Within r2SCAN meta-GGA, a neutral missing aluminum atom (v(Al)) in Y₈Al₃N₆ (P3̄m1) (Al-rich conditions) is found to have a formation energy of 0.3 eV.

Within r2SCAN meta-GGA, BaThCuZnSi₂ (P3m1) is found to have a formation energy of -0.6 eV per atom.

HfTa₇Pt₈Ga₈ (F4̄3m) was studied in r2SCAN meta-GGA, where its volume equals 18 Å³ per atom.

Ge2Sb (C2/m) was studied in r2SCAN meta-GGA, where its formation energy equals 0.1 eV per atom.

LiGaZrSn₂Ta₂O₁₃ (C222₁) was studied in HSE06 hybrid DFT, where its calculated band gap equals 4.9 eV.

Within r2SCAN+rVV10, La₃AlBr₃ (Pm3̄m) is found to have a shear modulus of 25 GPa and a Young's modulus of 64 GPa.

Within r2SCAN+U, ordered Hf₀.₅Ti₀.₅O₂ (P2/c) is found to have a bulk modulus of 176 GPa. In the lab, Hf0.5Ti0.5O2 (columbite-type (alpha-PbO2), disordered cations, Pbcn) shows a bulk modulus of 147 GPa (ceramic, 300 K, high-pressure x-ray diffraction).

Fe₃Se₄ (C2/m) was studied in r2SCAN meta-GGA, where its volume equals 20 Å³ per atom. In experiments on it, the volume is 17.70 Å³/atom (diffraction).

Ba₂₆YO₂₆N (P3̄m1) was studied in r2SCAN0, where its formation energy equals -2.7 eV per atom.

Cs₂Pb₂Se₃ (P2₁3) was studied in r2SCAN+rVV10, where its volume equals 36 Å³ per atom.

RbLi2Te (R3m) was studied in r2SCAN+rVV10, where its bulk modulus equals 14 GPa.

Ti₉Ru₁₅Ge₈ (Amm2) was studied in r2SCAN meta-GGA, where its bulk modulus equals 238 GPa.

Within r2SCAN meta-GGA, MgO(101̄1) surface (P6₃/mmc) (remark: may be polar) is found to have a surface energy of 1.9 J/m². When MgO (Fm-3m) is measured, the mean surface energy is 1 J/m² (298 K, in vacuum).

SrAg₂GeSe₄ (I222) was studied in r2SCAN+rVV10, where its magnetic moment equals 0.0 μB per atom.

Within r2SCAN+rVV10, Mg15OsBr6Cl26 (C2/m) is found to have a formation energy of -2.0 eV per atom.

Within HSE06 hybrid DFT, SrCaSiO₄ (P2₁/c) is found to have a calculated band gap of 6.4 eV.

NiHf₂S₄ (P3̄m1) was studied in r2SCAN meta-GGA, where its volume equals 19 Å³ per atom.

Within r2SCAN+rVV10, Ba₃HfSnSe₄S₃(202̄1) surface (P6₃) is found to have a surface energy of 0.6 J/m².

Ba2ZrSnO6 (P4/mmm) was studied in HSE06 hybrid DFT, where its calculated least direct gap equals 3.71 eV, its calculated band gap with spin-orbit coupling equals 3.38 eV, its density equals 6.71 g/cm³ and its energy above competing phases equals 20 meV/atom. In the lab, BaZr0.5Sn0.5O3 (alloy, Pm-3m) shows a band gap of 4.2 eV (UV-vis diffuse reflectance at room temperature).

barringerite (Fe₂P) was studied in r2SCAN meta-GGA, where its shear modulus equals 117 GPa and its Young's modulus equals 300 GPa.

Ac₄PoTe₅ (Pmc2₁) was studied in r2SCANh, where its formation energy equals -2.0 eV per atom.

TiNiRh₂(010) surface (Cmcm) was studied in r2SCAN meta-GGA, where its work function equals 4.4 eV.

Within r2SCAN+rVV10, the (100) surface of uzonite (As₄S₅) is found to have a surface energy of 0.2 J/m².

The (001) surface of MnAg5In2 (Pmm2) (slab: large) was studied in RPBE, where its adsorption energy of H by RPBE equals 0.11 eV.